First-principles data

| Formula | Symmetry | System | measured | Theory | Remark | Result |
|---|---|---|---|---|---|---|
| NbCoRuSi2 | I-4m2 | - | - | TM | - | electronic DOS in a window of about ±0.2 eV centered on the Fermi energy 0.587 states/eV per atom |
| Ag2HgCl2Br2 | C2, no. 5 | - | - | evGW@r2SCAN | - | calculated minimum vertical band gap 3.587 eV |
| RuPt | P4/mmm, no. 123 | sheared by +1.8% between the [100] and [001] axes | - | SCAN | - | electronic DOS in a window of about ±0.2 eV centered on the Fermi energy 1.200 states/eV per atom; mean Fermi speed 5.325 10⁵ m/s; E(ε) − E(0) 3.202 meV/atom; shear stress component 4.178 GPa |
| Ta (tantalum) | Im-3m, no. 229 | - | volume 18.06 Å³/atom (diffraction) | BEEF-vdW | - | V/N 18 Å³/atom |
| Y2C electride | R-3m | +0.8% biaxial strain in the (0001) plane | unstrained Y2C (R-3m): volume 22.71 Å³/atom (diffraction) | PET-OMAD-S (machine-learned potential) | - | V/N 23 Å³/atom |
| CsHO | Cmc21, no. 36 | lattice parameters set to FrHO values | - | HSE06 | - | calculated electronic band gap 5.1 eV |
| GaAlN2 | R3m, no. 160 | biaxial ε∥ = +3.6%, (0001) plane | - | optB88-vdW | - | V/N 12 Å³/atom |
| Ba2LuAgO4 | P4/mmm | - | - | MACE-MPA-0+D3(BJ) (machine-learned potential) | without LO-TO splitting | highest-frequency Γ mode without LO–TO splitting 588 cm^-1 |